r²SCAN+rVV10, averaged at 300 K run on InAl2N3 (Cmc21) finished: direction-averaged hole mass = 1.60 m₀
r2SCAN run on Ru2GaAl2 (No. 139) finished: resistivity ρ at 300 K = 10.2 uOhm cm
r²SCAN+D4 run on SbSI (P3m1) finished: magnetization M = 0.00 μB/atom
PBE with independent particles and PBE's gap run on Li2Sr2As2Te (R-3m), gap: own, wavelength: 589, thickness: 500 finished: high-frequency dielectric constant ε∞ in the independent-particle approximation = 9.75
PBE run on K2HgSiS4 (No. 82) finished: magnetization M = 0.00 μB/atom
r²SCAN, of the electrons alone, at long wavelengths run on Ba2NdAlO5 (P21) finished: refractive index (RI) = 1.925, refractive index anisotropy (Δn) = 0.052
r2SCAN run on NbO2F (No. 156) finished: total (electronic + ionic) dielectric constant = 60.4 [lab value: NbO2F (alloy, Pm-3m): static permittivity 80 (film, impedance analyser)]
phonons alone in PBEsol, at 300 K, with spin-orbit coupling run on Lu2IrPd (No. 225) finished: phonon-limited electrical resistivity at 300 K including spin-orbit coupling = 6.74 uOhm cm, electron mean free path at 300 K including spin-orbit coupling = 17.8 nm
r²SCAN+rVV10 run on Bi3O2S2I (I4mm) finished: enthalpy of formation = -0.90 eV atom⁻¹
HSE06, on the structure from r²SCAN+rVV10, of the electrons alone, at long wavelengths run on TlLu(SO4)2 (No. 148) finished: index of refraction calculated with HSE06 = 1.677, birefringence at the HSE06 level = 0.022
r2SCAN run on Ba2ZnTeO6 (C2/m) finished: magnetization M = 0.00 μB/atom
the learned potential PET-MAD, at its own relaxed structure and not DFT's run on ScTh2Te4 (C2/m) finished: volume after relaxation with a machine learning potential = 33.72 A^3/atom, ML-potential energy of formation for structures optimised with the same potential = -1.372 eV atom⁻¹, MLIP energy above competing phases (MLIP-relaxed structures) = 50 meV atom⁻¹
r2SCAN run on BaNiRuP2 (No. 119) (remark: the magnetic order is undecided) finished: maximum on-site magnetic moment = 0.27 μ_B, μ_0M_s = 0.07 T, magnitude of the spin polarization at the Fermi level = 25 %, E(lowest non-FM order) − E(FM) = 1 meV per magnetic atom
HSE06 run on Nb3TeI7 (No. 156) finished: computed bandgap energy = 1.17 eV
a symmetry test for piezoelectricity run on alpha-NbO(PO4) finished: largest ratio of the squared effective piezoelectric coefficient e31,f to the absolute permittivity = 0.0 GPa, hydrostatic piezoelectric charge coefficient = 0.0 pC/N, maximum shear piezoelectric coefficient = 0.0 pC/N, highest piezoelectric coupling k² for thickness-shear vibration = 0.0 %
r²SCAN+rVV10 run on Ba10Te8I9Cl3 (P4) finished: atomic volume = 38.2 A^3/atom